AM05 predicts that CdInGaTe2S2 (space group P1) (remark: doubtful: it includes the strain energy of another functional's geometry) has a formation energy of -0.5 eV/atom. HSE06 predicts that orthorhombic Ag1 Ga1 Sc1 (space group Cmcm, orthorhombic) has a computed band gap of 0.0 eV. GGA-PBEsol gives Tl2In3Br3I2 (space group C2/m) a volume of 37 Å³/atom. HSE06 predicts that rhombohedral Al1 Na1 Te2 (space group R-3m, rhombohedral) has a computed band gap of 0.9 eV. TM predicts that monoclinic Ga1 In1 P1 Sb1 (space group P21/m, monoclinic) has a density of states within about 0.2 eV of the Fermi level of 0.326 states/eV per atom. GGA-PBEsol predicts that BaCuSi2 (space group R-3m) has a formation energy of -0.3 eV/atom. MACE-MPA-0 (machine-learned potential) predicts that Mn3ZnC (space group Pm-3m) (+2.4% biaxial strain in the (110) plane, other dimensions held) has a lowest optical phonon at the zone centre (negative if imaginary) of 140.2 cm⁻¹. PET-MAD-S 1.6 (machine-learned potential) gives Cs2ZnSnCl6 (space group Fm-3m) a lowest optical phonon at the zone centre (negative if imaginary) of 32.15 cm⁻¹. HSE06 gives AlB4N5 (space group R3m) (+0.5% biaxial strain in the (0001) plane) a computed smallest direct gap of 5.598 eV. r²SCAN+rVV10 gives hexagonal Mo1 Pt3 (space group P63/mmc, hexagonal) a volume of 15 Å³/atom. GGA-PBEsol gives orthorhombic C1 N3 Ti4 (space group Pmmm, orthorhombic) (remark: without LO-TO splitting) a highest zone-center phonon frequency of 659 cm-1. PET-OMAD-S (machine-learned potential) gives rhombohedral Cu5 Rh1 (space group R32, rhombohedral) a bulk modulus of 171 GPa. r²SCAN predicts that KAsF4 (space group C2) (+1.5% biaxial strain in the (001) plane) has an energy relative to the unstrained cell of 0.702 meV/atom and a mean in-plane stress, positive in tension of 0.430 GPa. r²SCAN predicts that BeCu2SnTe4 (space group I-4) (-2.4% uniaxial strain along [100], other dimensions held) has a mean distance to the nearest neighbour of 2.517 Å, a shortest distance from Sn to its first shell of neighbours of 2.778 Å and a longest distance from Sn to its first shell of neighbours of 2.778 Å. PET-OMat-S (machine-learned potential) gives trigonal Ge2 La1 Mg1 Ni2 (space group P-3m1, trigonal) a volume of 18 Å³/atom. N12 gives Cu2O (space group Pn-3m) (+2.25% uniaxial strain along [111], other dimensions held) an energy relative to the unstrained cell of 1.933 meV/atom and a uniaxial stress, positive in tension of 2.642 GPa. GGA-PBEsol gives CdHgZn3S5 (space group Imm2) a bulk modulus of 71 GPa. GGA-PBEsol predicts that SiO2 (space group C2) (-0.75% uniaxial strain along [100]) has an energy relative to the unstrained cell of 0.173 meV/atom and a uniaxial stress, positive in tension of -0.424 GPa. HSE06 gives tetragonal Se1 Sn4 Te4 Zn1 (space group I4mm, tetragonal) a density of states within about 0.2 eV of the Fermi level of 0.047 states/eV per atom. r²SCAN+D3(BJ) gives hexagonal Sb2Te (space group P-3m1) (+1.6% uniaxial strain along [1-100]) a lattice constant a of 4.354 Å, a lattice constant c of 17.64 Å, a density of 6.454 g/cm³, a mean distance to the nearest neighbour of 2.980 Å, a shortest distance from Te to its first shell of neighbours of 3.002 Å and a longest distance from Te to its first shell of neighbours of 3.171 Å. When unstrained Sb2Te (P-3m1) is measured, a = 4.272, c = 17.633 Å. LAK gives rhombohedral ordered MgSe0.5Te0.5 (space group R-3m, rhombohedral) a hole mass (harmonic mean over directions) of 0.364 m_e. HSE06 gives hexagonal S2 W1 (space group P63mc, hexagonal) a computed band gap of 0.0 eV. When S2 W1 (layered hexagonal) is measured, the band gap is 1.35 eV (indirect, bulk). HSE06 gives rhombohedral Al2 As3 In5 P4 (space group R3m, rhombohedral) ((0001) plane strained biaxially by +2.4%, remaining dimensions unchanged) (remark: without LO-TO splitting) a highest zone-center phonon frequency of 426 cm-1. DD-r²SCANH+SOC gives trigonal Cs1 I3 K2 (space group P-3m1, trigonal) a computed band gap of 6.2 eV.